Computed values

gallium sulfide GaS (space group R-3m), [11-20]–[0001] shear strain: +0.75% / HSE06+D3 / calculated direct gap E_g,dir: 2.685 eV / E_strained − E_unstrained: 0.033 meV/atom / shearing stress: 0.041 GPa [expt.: GaS (3-layer polytype, R-3m): band gap 2.55 eV (film, room-temperature photoluminescence)]
Sn2Pb2SeTe3 (space group R3m) / HSE / calculated direct gap E_g,dir: 0.545 eV
tin germanide SnGe5 (space group P3m1), at 6 GPa / HSE (remark: doubtful) / calculated direct gap E_g,dir: 0.307 eV
yttrium thallium selenide YTlSe2 (space group P6_3/mmc), biaxially strained by +1% in the (0001) plane / r²SCAN / calculated direct gap E_g,dir: 2.517 eV
Al3AsSb2 (space group Imm2), at 3 GPa / LDA / calculated direct gap E_g,dir: 1.048 eV
Li-Y-Pt-Pb compound LiYPtPb (space group F-43m) / GGA-PBEsol / calculated direct gap E_g,dir: 0.448 eV
K2AgSbO4 (space group I-4), biaxially strained by -2% in the (001) plane / HSE / calculated direct gap E_g,dir: 2.574 eV / E_strained − E_unstrained: 1.250 meV/atom / average in-plane normal stress (+ tensile, − compressive): -0.412 GPa
K2YO6I (space group Fm-3m), biaxially strained by +3% in the (001) plane / HSE / calculated direct gap E_g,dir: 4.023 eV / E_strained − E_unstrained: 20.63 meV/atom / average in-plane normal stress (+ tensile, − compressive): 7.293 GPa
MgCd2S2Se (space group I-4m2) / LDA / calculated direct gap E_g,dir: 1.254 eV
ZnMoO4 (space group I41/a), at 4 GPa / B1WC / calculated direct gap E_g,dir: 3.048 eV [expt.: ZnMoO4 (wolframite, P2/c) at ambient pressure: band gap 3.22 eV]
strontium cadmium phosphide SrCd2P2 (space group P-3m1) / DSH / calculated direct gap E_g,dir: 1.375 eV [expt.: band gap 1.29 eV (a direct gap, at 298 K, by photoluminescence, on a powder)]
potassium tantalum oxide KTaO3 (space group Pm-3m) / HSE / calculated direct gap E_g,dir: 4.153 eV [expt.: smallest direct gap 4.15 eV (295 K, spectroscopic ellipsometry)]
SrCuAgGeS3Se (space group P1), at 2 GPa / HSE (remark: doubtful: this method may have relaxed the cell to another structure than the given one) / calculated direct gap E_g,dir: 2.010 eV
wurtzite MgTe, at 3 GPa / HSE / calculated direct gap E_g,dir: 3.656 eV [expt.: MgTe (β, wurtzite, P63mc) at ambient pressure: band gap 3.49 eV (direct)]
CuAu-ordered CuGaS2 / LDA / calculated direct gap E_g,dir: 0.568 eV [expt.: CuGaS2 (chalcopyrite, I-42d): band gap 2.5 eV (298 K)]
barium magnesium lanthanum oxide BaMgLa2O5 (space group Immm) / vdW-DF-cx / calculated direct gap E_g,dir: 2.862 eV
In3Al2As2Sb3 (space group Imm2) / r2SCAN+D3(BJ) / calculated direct gap E_g,dir: 0.542 eV
sodium barium iridium hydride NaBaIrH6 (space group F-43m) / HSE / calculated direct gap E_g,dir: 4.513 eV
rubidium lanthanum bismuth sulfide Rb2LaBiS4 (space group P2/m), at 4 GPa / HSE / calculated direct gap E_g,dir: 2.982 eV
Al4P3Sb (space group Amm2) / HSE / calculated direct gap E_g,dir: 1.148 eV
magnesium cadmium zinc selenide MgCdZn2Se4 (space group Amm2) / r2SCANh / calculated direct gap E_g,dir: 2.338 eV
scandium niobium oxide ScNbO4 (space group Pnc2) / HISS / calculated direct gap E_g,dir: 5.829 eV [expt.: ScNbO4 (P2/c): optical gap 4.8 eV (from a fit with excitons, not a Tauc plot, at room temperature, by diffuse reflectance, on a powder)]
HfSeH2 (space group R3m), -2.25% biaxial strain parallel to (0001), zero out-of-plane strain / DD-r2SCANH / calculated direct gap E_g,dir: 1.259 eV
M-type LuTaO4 / HSE / calculated direct gap E_g,dir: 5.896 eV